DFT results

GeSb₂Se₄ (space group I-4m2) / optB88-vdW / lowest zone-centre optic mode frequency (negative when imaginary) -133.6 cm^-1
iridium(IV) selenide (space group P4₂/mnm) / SCAN / atomic volume 20.2 Å³/atom; vs experiment: IrSe2 (Pnma): volume 19.35 Å³/atom (diffraction)
Fe₈Ag (space group I4/mmm) / PBEsol+DMFT / largest long-lived d-shell local moment in the paramagnetic state 1.935 μ_B / maximum equal-time d-shell moment 2.425 μ_B
VTiTaGe₃ (space group Imm2), under an applied pressure of 15 GPa / optB88-vdW / atomic volume 15.8 Å³/atom